LiGaGe-type LiZnSb was studied in r²SCAN+rVV10 (remark: doubtful), where its CBM effective mass equals 0.14 m₀.

In the lab, InS (β, orthorhombic) shows a smallest direct gap of 2.58 eV. Within HSE06, InS [P63/mmc] is found to have a computed minimum direct energy gap of 1.691 eV.

Within PBEsol, intermetallic PtNi2Cu4 [R3m, #160] (remark: doubtful: it includes the strain energy of another functional's geometry) is found to have a formation energy of 0.0 eV/atom.

Within PBEsol, a sheet of chromium selenide (Cr3Se4) (-1% uniaxial strain along a shortest lattice vector) is found to have a density of states N(E) averaged over approximately EF ± 0.2 eV of 0.459 states/eV per atom, a spin polarization ratio near the Fermi energy of 91.03 %, a largest atomic spin magnetic moment of 3.280 Bohr magnetons, an energy difference ΔE with respect to the unstrained lattice of 0.567 meV atom⁻¹ and a uniaxial stress as force per unit width (positive for tension) of -1.058 N/m.

In2PAs [R3m] was studied in GFN1-xTB (tight binding), where its volume per atom equals 27 Å³/atom.

I1 O4 Tl1 [F-43m, #216] was studied in r2SCAN, where its volume per atom equals 23 Å³/atom.

Within PBE+D3(BJ), F4 Ge1 Mo1 N2 [Amm2, #38] (remark: doubtful) is found to have a CBM effective mass of 3.98 m₀.

ordered Hf0.5Zr0.5O2 [P2_1/c, #14] was studied in PBE, where its computed minimum direct energy gap equals 3.688 eV.

When unstrained GaN (P63mc) is measured, the volume is 11.52 Å³/atom (diffraction). wurtzite GaN [P6_3mc, #186] (+2% biaxial strain in the (0001) plane) was studied in PBEsol, where its volume per atom equals 12 Å³/atom.

Within PBEsol, C1 N2 Ti3 [Immm, #71] (-1.2% biaxial strain in the (010) plane) is found to have a volume per atom of 9 Å³/atom.

cesium manganese chloride (CsMnCl3) [R-3m, #166] was studied in PBEsol (remark: not the ground state), where its CBM effective mass equals 1.43 m₀.

Within r2SCAN, TaVSi2 [R-3m] is found to have a volume per atom of 16 Å³/atom.

Within PBE, ordered Ga0.6Al0.4N [I-4m2, #119] (+0.5% uniaxial strain along [001]) is found to have a mean transverse strain ε_trans of -0.170 %.

ordered Hf0.5Zr0.25Ti0.25Se2 [P-3m1, #164] (-1.2% biaxial strain in the (0001) plane) was studied in r²SCAN+D3(BJ), where its volume per atom equals 24 Å³/atom.

Within SevenNet-l3i5 (machine-learned potential), SnSi2CGe2 [Imm2] (remark: doubtful: it relaxed to a cell whose proportions differ from the given one's by over 8%) is found to have a volume per atom of 20 Å³/atom.

Within PET-OMat-S (machine-learned potential), titanium palladium silicide (TiPdSi4) [R-3m, #166] is found to have an elastic stiffness coefficient c44 of 67.37 GPa.

tantalum tin lead sulfide (Ta2SnPbS4) [P-6m2, #187] was studied in PBE (remark: doubtful: it includes the strain energy of another functional's geometry), where its formation energy equals -0.9 eV/atom.

ordered Mg0.25Cd0.125Zn0.625O [Cm, #8] (-0.5% biaxial strain in the (001) plane) was studied in PBEsol, where its volume per atom equals 12 Å³/atom.

A sheet of tin nickel bromide (SnNiBr4) was studied in HSE03, where its largest atomic spin magnetic moment equals 1.598 Bohr magnetons.

Within optB88-vdW, niobium nickel silicide (NbNiSi4) [F222, #22] (at 4 GPa) is found to have a density of states N(E) averaged over approximately EF ± 0.2 eV of 0.721 states/eV per atom.

Fe1 Ni2 O8 P2 [P2_1/c, #14] was studied in PBE+U, where its unit-cell parameter a equals 4.894 angstrom, its b-axis lattice constant equals 9.414 angstrom, its lattice constant c equals 8.056 angstrom and its β angle of the conventional unit cell equals 126.7 deg.

Within Stillinger-Weber (force field), ordered HgTe0.75Se0.25 [P-43m, #215] is found to have an aggregate compressional wave velocity VP of 2.820 km/s, a S-wave velocity of the polycrystalline material of 1.368 km/s and a Debye characteristic temperature from elastic data of 143.8 K.

Experimentally, Mg2SnO4 (Fd-3m) has a density of 4.74 g/cm³ and a = 8.597 Å (spinel). normal spinel Mg2SnO4 [Fd-3m] was studied in PBE, where its density equals 4.721 g/cm^3, its average nearest-neighbour interatomic distance equals 2.025 angstrom, its unit-cell parameter a equals 8.666 angstrom and its mean bond length between the Sn site and its 4 nearest neighbours equals 1.995 angstrom.

Within PET-OMAD-S (machine-learned potential), ordered Ti2In0.5Al0.5N [P-6m2, #187] is found to have a formation energy of -1.3 eV/atom.